DFT results

Compound & Symmetry & experiment & Method & Remark & Result \\
\hline
delafossite CuCoO2 & - & - & r2SCAN+U & - & mass density 6.54 g/cm3; energy above the convex hull of competing phases -11 meV/atom \\
K2FeSe2 & Ibam & - & r2SCAN+rVV10 & - & bulk modulus B 28 GPa \\
Al6C3N2 & R-3m & - & DFT (r2SCAN) & - & magnetic moment per atom 0.00 Bohr magnetons per atom \\
9R-CsNiF3 & - & - & DFT (r2SCAN) & - & formation energy from the elements -2.59 eV atom⁻¹ \\
ScTaPt2Sn2 & I-42d, #122 & - & r2SCAN+rVV10 & - & computed band-gap energy 1.30 eV \\
rock salt BaS & Fm-3m, #225 & formation enthalpy = -465 kJ/mol (293 K) & DFT (PBE) & - & formation energy from the elements -2.13 eV atom⁻¹ \\
Ti2O & P-31m, #162 & - & DFT (r2SCAN) & - & volume 12.1 Å3/atom \\
CaMoN2 & R3m, #160 & - & DFT (r2SCAN) & - & mass density 6.01 g/cm3; energy above the convex hull of competing phases 67 meV/atom; atomization energy per atom 5.34 eV atom⁻¹ \\
RbNa5P2 & Immm & - & LAK & - & mass density 1.84 g/cm3; energy above the convex hull of competing phases 31 meV/atom \\
NaMn3O4 & Pc, #7 & - & DFT (r2SCAN) & - & formation energy from the elements -1.87 eV atom⁻¹ \\
Gd2Zr2N3 & C2/m, #12 & - & DFT (r2SCAN) & - & computed band-gap energy 0.00 eV \\
ScGaS2 & R-3m & - & DFT (r2SCAN) & - & volume 21.0 Å3/atom \\
NaTiH4 & P4/nbm, #125 & - & DFT (r2SCAN) & - & mass density 2.21 g/cm3; atomization energy per atom 2.73 eV atom⁻¹ \\
MnPoBr6 & R3, #146 & - & r2SCAN+U+rVV10 & the magnetic order is undecided & maximum local magnetic moment 4.56 Bohr magnetons; magnetic polarization J 0.00 T; energy gain of the FM state over the most stable alternative spin configuration 0.0 meV per magnetic atom \\
MnZnSn2As4 & I-4, #82 & - & DFT (r2SCAN) & - & volume 25.9 Å3/atom \\
Na2SiN2 & I-42d, #122 & - & hybrid DFT (HSE06) & - & computed band-gap energy 3.45 eV \\
B2 YIr & - & formation enthalpy = -132 kJ/mol (powder, direct synthesis calorimetry at 1473 K) & DFT (r2SCAN) & - & formation energy from the elements -0.86 eV atom⁻¹ \\
(CNCl)(CCl4) & P3m1, #156 & - & r2SCAN+D4 & - & formation energy from the elements -0.03 eV atom⁻¹ \\
Cu(OH)F & P21, #4 & - & r2SCAN+rVV10 & - & formation energy from the elements -1.31 eV atom⁻¹ \\
NiIr5Si4 & P3m1, #156 & - & DFT (r2SCAN) & - & mass density 13.63 g/cm3; atomization energy per atom 6.50 eV atom⁻¹; D(E_F) 0.16 per eV per atom \\
Si4O7(OH)2 & C2/c, #15 & - & DFT (r2SCAN) & - & r2SCAN electronic dielectric constant 2.31 \\
RbAl2TaTe6 & P1, #1 & - & hybrid DFT (HSE06) & - & computed band-gap energy 1.46 eV \\
KLi2Gd2As3 & R-3m, #166 & - & DFT (r2SCAN) & - & mass density 5.19 g/cm3; energy above the convex hull of competing phases 9 meV/atom; atomization energy per atom 3.81 eV atom⁻¹ \\
Rb2CrCl4 & I4/mmm, #139 & ordered moment = 3.8 μB (K2NiF4 type, for Cr, 4.3 K, neutron scattering); Rb2CrCl4 (phase not stated): saturation magnetisation = 0.227 T & r2SCAN+U+rVV10 & the magnetic order is undecided & maximum local magnetic moment 3.52 Bohr magnetons; magnetic polarization J 0.24 T; magnitude of the spin polarization at the Fermi level 100 %; energy gain of the FM state over the most stable alternative spin configuration 0.0 meV per magnetic atom \\